With SevenNet-0 (machine-learned potential), we obtain for a Si-on-Al substitution (site 1 of 2) in Al2 As8 Ga3 In3 in No. 8 (sublattice concentration 1/6) an energy of substitution of 1.05 eV.

Calculations on an Al-on-vanadium substitution in L12 VCo3 (sublattice concentration 1/8) with DFT (PBEsol) yield a density of states N(E) averaged over approximately EF ± 0.4 eV of 1.102 states/eV per atom.

Calculations on Ag5 Sr1 in No. 216 with N12 yield a density of states N(E) averaged over approximately EF ± 0.4 eV of 0.416 states/eV per atom.

Calculations on a Mg-on-Zn substitution in Ru1 Sc2 Zn2 in No. 139 (sublattice concentration 1/10) with DFT (r2SCAN) yield a lattice parameter a of 3.241 Å, a unit cell dimension c of 16.39 Å, a doped-site bond distance d_avg, averaged over the 4 nearest neighbours of 2.753 Å and a volume change per atom of 1.679 %.

With hybrid DFT (HSE06), we obtain for Pb1 S1 Se1 Sn1(11-20) in No. 160 (10.5 Å thick film) (remark: doubtful: the cells may differ in a second way, such as a distortion that only some of them made, so their differences needn't come from the stated change) an ionization potential (IP) of 4.63 eV.

Calculations on a Ti-on-Ta substitution in Mo3 Ta1 in No. 129 (sublattice concentration 1/8) with hybrid DFT (HSE06) yield a density of states N(E) averaged over approximately EF ± 0.4 eV of 0.341 states/eV per atom.

With MS0, we obtain for Hg1 S4 Se1 Zn4(100) in No. 44 (7.8 Å thick film) a conduction band minimum below the vacuum level of 3.99 eV.

Calculations on a Sc-on-Hf substitution (next to 2 S, 1 Se and 3 Te) in Hf3 S2 Se1 Te3 in No. 8 (sublattice concentration 1/9) with HSE06+D3(BJ) yield a density of states N(E) averaged over approximately EF ± 0.4 eV of 0.121 states/eV per atom.

Calculations on C3 Nb1 Ta1 Ti2 in No. 160 with DFT (PBEsol) yield a density of states N(E) averaged over approximately EF ± 0.4 eV of 0.552 states/eV per atom.

Calculations on In4 Mn1 Rh5 in No. 123 with DFT (PBEsol) yield a lattice parameter a of 3.155 Å, a unit cell dimension c of 15.75 Å, a density of 10.90 g/cm³, a mean distance to the closest neighbouring atom of 2.715 Å and a smallest interatomic separation of 2.654 Å.

With DFT (r2SCAN), we obtain for Ga1 Mg1 Pd1(100) in No. 107 (6.5 Å thick film) a surface energy per unit area of 1.32 J/m2.

With DFT (r2SCAN), we obtain for Hf1 N2 Zn1 in No. 166 a calculated minimum vertical band gap of 2.482 eV.

Calculations on Sn substituting for In (site 2 of 5) in In5AlAs4Sb2 in P3m1 (1 in 15) with GAM (remark: doubtful) yield an energy of substitution of 0.44 eV.

Calculations on a neutral S vacancy (site 2 of 5) in Hf2 S5 Se3 Ti2 in No. 6 (vs. pure elements, 24 atoms/cell) with SevenNet-0+D3(BJ) (machine-learned potential) (remark: doubtful: the cell, or its vacuum, may be too small for this result) yield a defect formation enthalpy ΔHf of 2.71 eV.

Calculations on rutile (TiO2) with hybrid DFT (HSE06) yield a volume of 10.3 Å³/atom. Measurements on it find a volume of 10.41 Å³/atom (diffraction).

With HSE12, we obtain for Au5 Sc1(010) in No. 12 (8.1 Å thick film) a workfunction of 4.45 eV.

With DFT (PBEsol), we obtain for a neutral Ru-on-Si antisite in VRu3Si2 in P4/mmm (24-atom cell, from the pure elements) a defect formation enthalpy ΔHf of 2.87 eV.

Calculations on HoTlS2 in R-3m with CHGNet 0.3.0 (machine-learned potential) (remark: not the ground state) yield a volume of 26.5 Å³/atom.

Calculations on Zr substituting for Gd in M-type GdTaO4 in C2/c (1 in 4) with TASK yield a total spin magnetic moment of the cell of 22 Bohr magnetons and a largest on-site spin moment of 6.752 Bohr magnetons.

With r2SCAN+D3(BJ), we obtain for a Ta-on-Ga substitution (site 2 of 2) in gamma-GaSe (sublattice concentration 1/14) a calculated widest DOS gap near the Fermi level EF of 0.775 eV and a calculated HOMO-LUMO gap of 0.775 eV. When undoped GaSe (R3m) is measured, the band gap is 2.0 eV.

Calculations on GaAl2N3 in Cc with DFT (PBEsol) yield a median of the optical transition energies of 7.920 eV.

With HSEsol, we obtain for Se3 Sn2 Sr1(10-10) in No. 164 (11.1 Å thick film) a calculated band gap of 0.97 eV.

Calculations on Bi2 Cu1 Y1(100) in No. 129 (9.0 Å thick film) with DFT (PBEsol) yield a density of states N(E) averaged over approximately EF ± 0.2 eV of 0.506 states/eV per atom.

Calculations on ordered Sc0.5In0.5N in No. 51 with vdW-DF-cx yield a calculated band gap of 0.83 eV.